Calculated properties

Task: estimate the HSE06 result for InSn (P-6m2) (3 + 3 superlattice).
Answer: mean atomic volume 27 Å3/atom

Q: What does MACE-MPA-0 (machine-learned potential) give for Heusler NbCo2Ga?
A: The mean atomic volume is 13 Å3/atom.
In experiments on it, the volume is 13.17 Å³/atom (diffraction).

Q: What does GGA-PBEsol give for Fe1 N2 (No. 58)?
A: The mean atomic volume is 7 Å3/atom.

Task: estimate the PET-OMat-S (machine-learned potential) result for wurtzite-derived Zn2SbN3.
Answer: mean atomic volume 13 Å3/atom